DFT results

Task: estimate the DFT-PBE result for GaAl5As6 (Pmm2) (+3% biaxial strain in the (001) plane, other dimensions held).
Answer: mean electron effective mass 0.07 m_e

Task: estimate the DFT-PBE result for triclinic CuMnO2 (P-1, No. 2) (under uniaxial strain of +1.5% in the [001] direction).
Answer: largest spin moment on one atom 3.549 μB, energy relative to the unstrained cell 1.343 meV/atom and uniaxial stress, positive in tension 2.688 GPa
Measurements on unstrained CuMnO2 (triclinic low-temperature crednerite (C-1 setting), P-1) find an ordered moment of 3.03 μB (for Mn, 4 K, neutron powder diffraction).

Task: estimate the DFT (LDA) result for tetragonal LaNbO4 (lanthanum niobate) (P-4m2, No. 115) (remark: doubtful).
Answer: mean electron effective mass 0.65 m_e

Q: What does MACE-MPA-0 (machine-learned potential) give for orthorhombic GeSi2O6 (C222, No. 21)?
A: The formation energy is -2.6 eV/atom.

Task: estimate the DFT (LDA) result for a sheet of AlBAs2.
Answer: ionization energy 5.2 eV

Q: What does PET-MAD-S 1.6 (machine-learned potential) give for rhombohedral GaB4N5 (R3m, No. 160)?
A: The lowest optical phonon at the zone centre (negative if imaginary) is 147.8 cm⁻¹.

Q: What does PBE+D3(BJ) give for tetragonal KCuH3 (I4/mcm, No. 140) (under uniaxial strain of +2.4% in the [110] direction) (remark: doubtful: the cells may differ in a second way, such as a distortion that only some of them made, so their differences needn't come from the stated change)?
A: The lowest optical phonon at the zone centre (negative if imaginary) is 73.37 cm⁻¹.

Task: estimate the DFT-PBE result for tetragonal bilayer strontium ruthenate (under uniaxial strain of +2% in the [100] direction) (remark: doubtful).
Answer: energy relative to the unstrained cell 3.863 meV/atom